ordered Sc0.25In0.25Al0.5N (P4/mmm) by r2SCAN meta-GGA → theoretical electronic band gap 0.81 eV
stannite Cu2CdSiTe4 (I-42m) by HSE06 hybrid DFT → theoretical electronic band gap 1.24 eV
cubic BaZrO3, -1.6% uniaxial strain along [110] by HSE06@PBE → theoretical electronic band gap 4.95 eV [experiment: unstrained BaZrO3 (cubic perovskite, Pm-3m): band gap = 5.33 eV]
kochkarite (PbBi4Te7) by DFT-LDA → theoretical electronic band gap 0.28 eV [experiment: band gap = 0.2 eV]
ordered Hf0.4Zr0.2Ti0.4N (Imm2), +1.6% biaxial strain in the (100) plane, other dimensions held by GGA-PBE → theoretical electronic band gap 0.00 eV
Ni3GeS4O (P-6m2) by GGA-PBEsol → theoretical electronic band gap 0.00 eV
VIr3 (Pm-3m), on the lattice of VPt3 by SCAN → theoretical electronic band gap 0.00 eV
Tl2InSbS4 (P-42c) by PBE0 → theoretical electronic band gap 2.40 eV
GaAl3NSb3 (Cm) by GGA-PBEsol → theoretical electronic band gap 0.00 eV
LiI (Fm-3m) by HSE06@PBE → theoretical electronic band gap 5.23 eV [experiment: band gap = 5.9 eV]
alpha-Ta2C, -1.5% biaxial strain in the (0001) plane by GGA-PBEsol → theoretical electronic band gap 0.00 eV [experiment: unstrained Ta2C (P-3m1): band gap = 0 eV (a metal, no gap)]
rock-salt CaS by revPBE+D3(BJ) → theoretical electronic band gap 2.54 eV [experiment: band gap = 4.43 eV]
IrNbS4, atomically thin sheet, on the lattice of TaNbS4 by revPBE (remark: doubtful: the gap is so narrow that the bands may be crossed or inverted) → theoretical electronic band gap 0.11 eV
10H-ZnS, +1.6% biaxial strain in the (0001) plane, other dimensions held by HSE06@PBE → theoretical electronic band gap 3.12 eV [experiment: unstrained ZnS (β (cubic)): band gap = 3.6 eV (direct)]
Ba2ScTaO6 (P4/mmm), +1% uniaxial strain along [100] by rSCAN → theoretical electronic band gap 1.47 eV [experiment: unstrained Ba2ScTaO6 (Fm-3m): band gap = 4.66 eV (powder, diffuse reflectance)]
CdAgPO4 (Cmcm) by HSE06@PBE → theoretical electronic band gap 2.72 eV